In3Ga2P2As3 in #160, at 3 GPa / GFN1-xTB (tight binding) / volume: 24.2 A^3/atom
Mn2STe in #187 / PBE+D2 / maximum local spin moment: 3.889 μ_B
AlN in P63/mmc / PBEsol / softest optical mode frequency at q = 0 (negative if unstable): 200.1 cm^-1 / one-third of the trace of the high-frequency dielectric tensor: 5.288 [observed: AlN (P63mc): electronic permittivity 4.6]
CoPd in R-3m, at 4.5 GPa / PBEsol / electronic density of states near the Fermi level (within about 0.2 eV): 1.064 states/eV per atom / average Fermi velocity: 3.626 10⁵ m/s / DOS spin polarization near EF: -73.41 % / maximum local spin moment: 1.866 μ_B [observed: CoPd (phase not stated) at ambient pressure: ordered moment 1.97 μB (for Co, neutron diffraction)]
zinc-blende InP, +2.4% biaxial strain in the (001) plane / Vashishta (force field) / volume: 25.8 A^3/atom [observed: unstrained InP (F-43m): volume 25.03 Å³/atom (diffraction)]
MgZnO2 in #156, -1.5% biaxial strain in the (0001) plane / vdW-DF-C09 / energy relative to the unstrained structure: 2.637 meV per atom / average in-plane stress (σxx + σyy)/2 (tensile > 0): -2.534 GPa
MoWS2Te2 in #187, +1.5% biaxial strain in the (0001) plane / optB88-vdW / softest optical mode frequency at q = 0 (negative if unstable): 23.80 cm^-1
Al3NP2 in #156 / PET-MAD-S 1.6 (machine-learned potential) (remark: without LO-TO splitting) / highest Γ-point phonon frequency: 691 cm^-1
Ni3PdGe4 in Pm / PBEsol / electronic density of states near the Fermi level (within about 0.2 eV): 0.320 states/eV per atom
Pb4TeSeS2 in Fmm2 / SevenNet-0 (machine-learned potential) (remark: without LO-TO splitting) / highest Γ-point phonon frequency: 205 cm^-1
In3Sb2As in C2221 / SevenNet-l3i5 (machine-learned potential) / E − E(I-4m2 ordering): -5.082 meV per atom
SrPd2As2 in P4/nmm / PBE (remark: doubtful: it includes the strain energy of another functional's geometry) / formation energy: -0.69 eV per atom
ScTaO4 in Cmc21, +3% biaxial strain in the (001) plane, other dimensions held / PBE / calculated min. direct gap: 3.164 eV
ScYO3 in #156, at 10 GPa / PBEsol / softest optical mode frequency at q = 0 (negative if unstable): 175.9 cm^-1
Cd4Zn2Se3Te3 in #8, -3.6% uniaxial strain along [010] / Stillinger-Weber (force field) / energy relative to the unstrained structure: 7.247 meV per atom / uniaxial tensile stress (negative in compression): -2.289 GPa
GeGa2Te4 in #166, at 1.5 GPa / rSCAN / electronic density of states near the Fermi level (within about 0.2 eV): 0.422 states/eV per atom
α-Li2O, at 4.5 GPa / PBE / volume: 8.1 A^3/atom [observed: Li2O (Fm-3m) at ambient pressure: volume 8.26 Å³/atom (diffraction)]
GeSi2O6 in #21, +1.5% biaxial strain in the (001) plane / PBEsol / calculated min. direct gap: 4.643 eV
Ga3As2Sb in #156 / SevenNet-0 (machine-learned potential) / Voigt–Reuss–Hill shear modulus: 18.70 GPa / polycrystalline Young's modulus (Hill): 49.50 GPa / C11: 75.85 GPa / C12: 34.11 GPa / C13: 30.78 GPa / C33: 78.53 GPa
Fe3Co3Mg2C2 in P4mm, +1% uniaxial strain along [110], other dimensions held / LDA / magnetic moment: 0.49 μB/atom
YInN2 in #166 / PBE / C13: 75.80 GPa / C33: 281.4 GPa / C44: 59.97 GPa / Hill-averaged Poisson ratio: 0.286 / aggregate compressional wave velocity VP: 6.065 km s⁻¹ / polycrystalline transverse sound velocity: 3.321 km s⁻¹
SbTaO4 in #65 / revPBE (remark: doubtful: it includes the strain energy of another functional's geometry) / formation energy: -1.87 eV per atom
PbMg3S4 in #160, at 3 GPa / PBE / calculated electronic band gap: 1.46 eV
Cd5Sn in #155, +2% biaxial strain in the (0001) plane, other dimensions held / PBEsol / electronic density of states near the Fermi level (within about 0.2 eV): 0.414 states/eV per atom